Computed values

Task: estimate the PBEsol result for barium lanthanum ruthenium oxide (Ba2LaRuO6) (space group R-3, No. 148) (-0.75% biaxial strain in the (0001) plane) (remark: not the ground state; without LO-TO splitting).
Answer: highest zone-center phonon 738 cm-1

Q: What does BEEF-vdW give for NbS2 (space group R-3m) (at 1.5 GPa) (remark: without LO-TO splitting)?
A: The highest zone-center phonon is 392 cm-1.
In experiments on NbS2 (3-layer polytype, R3m) at ambient pressure, the highest zone-centre phonon is 450 cm⁻¹ (Raman spectroscopy).

Q: What does HSE06 give for scandium tin oxide (Sc6Sn2O) (space group Fm-3m, No. 225) (remark: without LO-TO splitting)?
A: The highest zone-center phonon is 374 cm-1.

Task: estimate the PET-OMAD-S (machine-learned potential) result for MoNbAl2 intermetallic (space group P4/mmm, No. 123) (remark: without LO-TO splitting).
Answer: highest zone-center phonon 331 cm-1

Task: estimate the r2SCAN result for ordered Mg0.2Zn0.8Se0.6Te0.4 (space group Cm, No. 8) (-1% biaxial strain in the (001) plane) (remark: without LO-TO splitting).
Answer: highest zone-center phonon 298 cm-1

Q: What does r2SCAN give for MgZn3Te4 (space group P-43m) (+3% biaxial strain in the (110) plane) (remark: without LO-TO splitting)?
A: The highest zone-center phonon is 254 cm-1.

Q: What does SevenNet-l3i5 (machine-learned potential) give for potassium cobalt phosphide (KCo2P2) (space group I4/mmm, No. 139) (remark: without LO-TO splitting)?
A: The highest zone-center phonon is 385 cm-1.

Task: estimate the r2SCAN result for HgZn3Te4 (space group Amm2) (remark: without LO-TO splitting).
Answer: highest zone-center phonon 175 cm-1

Q: What does r2SCAN give for Bi2O2Se (space group I4/mmm, No. 139) (remark: without LO-TO splitting)?
A: The highest zone-center phonon is 434 cm-1.

Q: What does GFN1-xTB (tight binding) give for TiSi3C4 (space group P-4m2, No. 115) (remark: without LO-TO splitting)?
A: The highest zone-center phonon is 767 cm-1.

Q: What does r2SCAN give for CaZn3SeTe3 (space group R3m, No. 160) (-0.8% biaxial strain in the (0001) plane) (remark: without LO-TO splitting)?
A: The highest zone-center phonon is 237 cm-1.

Q: What does r²SCAN+D3(BJ) give for barium magnesium bismuth fluoride (BaMgBiF) (space group P4/nmm, No. 129) (+1% biaxial strain in the (001) plane) (remark: without LO-TO splitting)?
A: The highest zone-center phonon is 271 cm-1.

Q: What does PET-MAD-S 1.6 (machine-learned potential) give for AuAlSe2 (space group P42/m) (remark: without LO-TO splitting)?
A: The highest zone-center phonon is 422 cm-1.

Task: estimate the PBEsol result for SrMgPd2 intermetallic (space group R-3m, No. 166) (remark: without LO-TO splitting).
Answer: highest zone-center phonon 291 cm-1

Task: estimate the r²SCAN+rVV10 result for GeSb2Se4 (space group R-3m, No. 166) (-0.75% uniaxial strain along [0001]) (remark: without LO-TO splitting).
Answer: highest zone-center phonon 210 cm-1

Q: What does rVV10 give for 2H-CrS2 (space group P63/mmc, No. 194) (remark: without LO-TO splitting)?
A: The highest zone-center phonon is 487 cm-1.

Task: estimate the r2SCAN result for ordered MgS0.25Se0.5Te0.25 (space group P-4m2, No. 115) (remark: without LO-TO splitting).
Answer: highest zone-center phonon 343 cm-1

Task: estimate the PBEsol result for ordered Sr0.5Ca0.5LiP (space group P-3m1, No. 164) (remark: without LO-TO splitting).
Answer: highest zone-center phonon 445 cm-1

Q: What does r2SCAN give for TiIrPtAu intermetallic (space group Pmmm, No. 47) (remark: without LO-TO splitting)?
A: The highest zone-center phonon is 201 cm-1.

Task: estimate the r²SCAN+D3(BJ) result for TiMo3S6Te2 (space group P3m1) (+3% biaxial strain in the (0001) plane) (remark: without LO-TO splitting).
Answer: highest zone-center phonon 423 cm-1

Q: What does PBEsol give for calcium niobium tin oxide (Ca3NbSn2O9) (space group P-3m1, No. 164) (remark: without LO-TO splitting)?
A: The highest zone-center phonon is 817 cm-1.

Task: estimate the r2SCAN result for Heusler NbCo2Al (space group Fm-3m, No. 225) (+0.8% biaxial strain in the (001) plane) (remark: without LO-TO splitting).
Answer: highest zone-center phonon 326 cm-1

Q: What does r2SCAN give for palladium platinum hydride (PdPtH6) (space group R-3, No. 148) (remark: without LO-TO splitting)?
A: The highest zone-center phonon is 2062 cm-1.

Task: estimate the HSE06 result for Cu2CdSiSe4 (space group Pmn21, No. 31) (+1% uniaxial strain along [010]) (remark: without LO-TO splitting).
Answer: highest zone-center phonon 427 cm-1

Task: estimate the PBEsol result for VFe2Ni intermetallic (space group P4/mmm, No. 123) (at 2.5 GPa) (remark: doubtful; without LO-TO splitting).
Answer: highest zone-center phonon 306 cm-1

Task: estimate the r2SCAN result for Zr3SiC (space group Pm-3m, No. 221) (remark: without LO-TO splitting).
Answer: highest zone-center phonon 578 cm-1

Q: What does r2SCAN give for calcium gold antimonide (CaAuSb) (space group P63mc, No. 186) (-2.4% uniaxial strain along [1-100]) (remark: without LO-TO splitting)?
A: The highest zone-center phonon is 211 cm-1.

Q: What does HSE06 give for KNaAsH (space group P3m1) (remark: without LO-TO splitting)?
A: The highest zone-center phonon is 1987 cm-1.

Q: What does r2SCAN give for Pt4AgTiCu4 intermetallic (space group Pmmm, No. 47) (at 10 GPa) (remark: without LO-TO splitting)?
A: The highest zone-center phonon is 286 cm-1.

Q: What does PBEsol give for Co4ZrTaSi4 (space group Cmmm) (-0.8% biaxial strain in the (001) plane) (remark: without LO-TO splitting)?
A: The highest zone-center phonon is 566 cm-1.

Task: estimate the HSE06 result for tantalum gallium phosphide (TaGaP) (space group P4/nmm, No. 129) (remark: without LO-TO splitting).
Answer: highest zone-center phonon 348 cm-1

Q: What does PBEsol give for Mg4Cd2TeSe5 (space group P1, No. 1) (+2% uniaxial strain along [001]) (remark: without LO-TO splitting)?
A: The highest zone-center phonon is 289 cm-1.